DFT results

Q: What does GW (G₀W₀@PBE) give for Mg3SeTe2 [P3m1]?
A: The calculated direct gap E_g,dir is 3.007 eV.

Task: estimate the HSEsol result for B2NAs [P-4m2].
Answer: calculated direct gap E_g,dir 0.648 eV

Task: estimate the HSE06@PBE result for trigonal Zn3S2Se [P3m1] (+2.4% biaxial (11-20) strain at constant perpendicular cell length).
Answer: calculated direct gap E_g,dir 2.122 eV

Task: estimate the PBE0@PBE result for orthorhombic BaZnOS [Cmcm] (biaxial ε_∥ = +1.2%, (100) plane).
Answer: calculated direct gap E_g,dir 4.484 eV

Q: What does HSE06@PBE give for rhombohedral MgSiO3 [R32]?
A: The calculated direct gap E_g,dir is 6.987 eV.
Experimentally, MgSiO3 (enstatite, Pbca) has a band gap of 8.8 eV (300 K, normal-incidence specular reflectance).

Q: What does DFT (r2SCAN) give for skutterudite IrSb3?
A: The calculated direct gap E_g,dir is 0.348 eV.

Q: What does HSE06@PBE give for monoclinic CsSrBr3 [Cm] (keeping the CsSrI3 lattice) (remark: doubtful: the cells may differ in a second way, such as a distortion that only some of them made, so their differences needn't come from the stated change)?
A: The calculated direct gap E_g,dir is 5.168 eV.

Task: estimate the DFT (PBE) result for orthorhombic CsAuCuCl3 [Ama2] (uniaxial [100] strain of +1.6%).
Answer: calculated direct gap E_g,dir 1.142 eV

Task: estimate the hybrid DFT (HSE06) result for trigonal Al4TeSeS2 [P3m1].
Answer: calculated direct gap E_g,dir 1.917 eV

Task: estimate the r2SCAN0 result for tetragonal ScAlN2 [P4/mmm] (biaxial ε_∥ = -1%, (001) plane).
Answer: calculated direct gap E_g,dir 2.870 eV

Task: estimate the GW (G₀W₀@PBE) result for cubic BaTiO3 [Pm-3m] (keeping the SrTiO3 lattice) (remark: doubtful: the step to a band edge, which was taken from another method's bands, may not hold here).
Answer: calculated direct gap E_g,dir 3.262 eV
As measured, unstrained BaTiO3 (Pm-3m) has a band gap of 3.41 eV (thermal gap from high-temperature equilibrium conductivity (above 600 C), conductivity minimum vs PO2).

Task: estimate the HSE06@PBE result for monoclinic Al2TaNbS8 [C2] (+3% biaxial (001) strain at constant perpendicular cell length).
Answer: calculated direct gap E_g,dir 2.682 eV

Q: What does PBE0@PBE give for monoclinic InGaAl2Se6 [Pm]?
A: The calculated direct gap E_g,dir is 2.443 eV.

Task: estimate the rev-vdW-DF2 result for orthorhombic Ge2SSe [Pmc21] (biaxial ε_∥ = -1.5%, (001) plane).
Answer: calculated direct gap E_g,dir 0.885 eV
Experiment gives unstrained Ge2SSe (alloy, Pnma) a smallest direct gap of 1.38 eV (polarised absorption and photoreflectance).

Task: estimate the RPBE result for monoclinic NaSb [P21/c].
Answer: calculated direct gap E_g,dir 0.640 eV
When NaSb (P21/c) is measured, the band gap is 0.82 eV.

Task: estimate the DFT (LDA) result for tetragonal K2SnCl6 [P4/mnc] (-3% uniaxial strain along [001]).
Answer: calculated direct gap E_g,dir 2.300 eV